First-principles data

r2SCAN predicts that YInP2 (P4/mmm) has an average DOS within approximately ±0.2 eV of the Fermi level of 0.326 states/eV per atom and an average band velocity magnitude at E_F of 5.359 10⁵ m/s. In the lab, Mg0.5Zn0.5O (alloy, P63mc) shows a band gap of 4.5 eV (film). GW (G0W0 from PBE) gives ordered Mg0.5Zn0.5O (P-4m2) a theoretical lowest direct band-gap energy E_dir of 3.866 eV. revPBE gives MoWRu4Co2 (P-6m2) an average DOS within approximately ±0.2 eV of the Fermi level of 1.120 states/eV per atom, a spin polarization near the Fermi level of -0.27 % and a maximum atom-resolved spin moment of 1.398 μ_B. SCAN predicts that Ag4BaN2 (I41/amd) has a theoretical energy band gap of 0.00 eV. Experimentally, unstrained GaSe (hexagonal, P63/mmc) has a density of 5.03 g/cm³. Experimentally, unstrained GaSe (β (GaS type), P63/mmc) has a = 3.759 Å (β assignment uncertain). PBE+D3(BJ) gives 2H β-gallium selenide (-0.75% biaxial strain in the (0001) plane) a lattice parameter a of 3.748 Å, a lattice parameter c of 16.03 Å, a D_calc of 5.065 g cm⁻³, a mean NN distance of 2.462 Å, a minimum distance from Ga to its nearest neighbors of 2.450 Å and a maximum first-shell bond length around gallium of 2.474 Å. HSE06@PBE gives Hf2ZrS6 (R-3) (+1% biaxial strain in the (0001) plane) a theoretical energy band gap of 1.79 eV. As measured, unstrained CdTe (F-43m) has a highest zone-centre phonon of 141 cm⁻¹ (Raman scattering). PBEsol predicts that hexagonal cadmium telluride (P6_3mc) (+1.6% biaxial strain in the (0001) plane, other dimensions held) (remark: without LO-TO splitting) has an ω_max(Γ) of 139 cm^-1. rev-vdW-DF2 gives Al3B3N4As2 (P3m1) a volume of 13.9 Å³ per atom. EAM (force field) gives Ta3Co8Al (C2/m) (remark: without LO-TO splitting) an ω_max(Γ) of 371 cm^-1. PBE predicts that MnCuCd2 (P4/mmm) (+2.4% biaxial strain in the (001) plane, other dimensions held) has a mean NN distance of 2.843 Å, a minimum distance from Mn to its nearest neighbors of 2.940 Å and a maximum first-shell bond length around manganese of 3.170 Å. PET-MAD-S 1.6+D3(BJ) (machine-learned potential) predicts that ordered Ga0.25Al0.75N (P3m1) (-0.8% uniaxial strain along [0001]) has a strain energy of 0.727 meV/atom and a stress along the uniaxial loading direction (positive for tension) of -2.701 GPa. Measurements on OsAsS (P21/c) find a band gap of 1.3 eV. HSE06 gives osarsite (OsAsS) (P21/c) a theoretical energy band gap of 1.94 eV. PBE gives ZrVMn (Imma) (-0.75% uniaxial strain along [010]) an average DOS within approximately ±0.2 eV of the Fermi level of 0.847 states/eV per atom, a strain energy of 0.401 meV/atom and a stress along the uniaxial loading direction (positive for tension) of -1.066 GPa. optB88-vdW gives ordered ZnS0.8Se0.2 (I-4m2) (+2.4% biaxial strain in the (001) plane) a theoretical energy band gap of 1.70 eV. r2SCAN gives YIn3N4 (R-3m) a frequency of the lowest Γ-point optical mode (negative values denote imaginary frequencies) of 85.84 cm^-1. PBEsol gives ordered Sn0.5Si0.5O2 (C2) (remark: doubtful) a hole effective mass (harmonic mean over directions) of 6.604 mₑ. GFN1-xTB (tight binding) gives Co4NiSi10 (Immm) a volume of 13.8 Å³ per atom. RPBE gives Ga2AlPAs2 (Imm2) (-1% biaxial strain in the (001) plane) a theoretical energy band gap of 1.02 eV. PBE predicts that YAl3B2N6 (P3m1) has a theoretical lowest direct band-gap energy E_dir of 2.117 eV. PBE+D3(BJ) predicts that InGaAlP3 (P3m1) (+2.25% biaxial strain in the (11-20) plane, other dimensions held) has an electron band mass of 0.10 mₑ. SevenNet-0 (machine-learned potential) gives HgPtF6 (R-3m) (remark: doubtful: it relaxed to a cell whose proportions differ from the given one's by over 8%) a frequency of the lowest Γ-point optical mode (negative values denote imaginary frequencies) of -42.07 cm^-1. r2SCAN+rVV10 predicts that MoAl2 (I4_1/amd) (remark: doubtful: the average over energy may be far from the value at the Fermi level itself, and can even change the other way) has an average DOS within approximately ±0.4 eV of the Fermi level of 0.698 states/eV per atom. MACE-MPA-0 (machine-learned potential) predicts that Fe3Ni (Pm-3m) (on the lattice of Fe3Pt) has a Voigt–Reuss–Hill shear modulus of 23.87 GPa, a VRH-averaged elastic modulus E of 66.56 GPa, a C11 of 109.0 GPa, a C12 of 102.8 GPa, a C44 of 65.46 GPa and a ν (Hill average) of 0.394. When Sn (Fd-3m) is measured, the density is 5770 kg/m³ (grey, 298 K) and a = 6.47 Å (α). PBEsol predicts that alpha-tin (Fd-3m) has a D_calc of 5.625 g cm⁻³, a mean NN distance of 2.834 Å, a lattice parameter a of 6.545 Å and an average Sn-site bond length (4 nearest neighbors) of 2.834 Å. PET-MAD-S 1.6 (machine-learned potential) gives HfSi4C5 (P3m1) (remark: without LO-TO splitting) an ω_max(Γ) of 895 cm^-1. As measured, ScN (Fm-3m) has a Debye temperature of 721 K. PET-OMAD-S (machine-learned potential) predicts that B1 scandium nitride has a longitudinal sound speed in the polycrystalline material of 9.687 km s⁻¹, an isotropic aggregate V_S of 6.107 km s⁻¹ and a θ_D from the mean sound velocity of 896.1 K. PBE gives potassium sodium niobate (R3m) (remark: doubtful) a hole effective mass (harmonic mean over directions) of 1.665 mₑ. SevenNet-0 (machine-learned potential) gives TiTaW2Mo4 (R-3m) a bulk modulus K of 248 GPa. PBE+U gives Pb3CoNb2O9 (Cm) a maximum atom-resolved spin moment of 2.730 μ_B. WC gives NaLiCu2Te2 (P-3m1) a volume of 20.6 Å³ per atom. PBE predicts that In4GaAl2As7 (R3m) (on the lattice of In4GaAl2P7) has a mean NN distance of 2.465 Å and an average As-site bond length (4 nearest neighbors) of 2.499 Å. LDA predicts that ordered W0.5Mo0.5S2 (P-3m1) (-3% biaxial strain in the (0001) plane) has a volume of 16.1 Å³ per atom.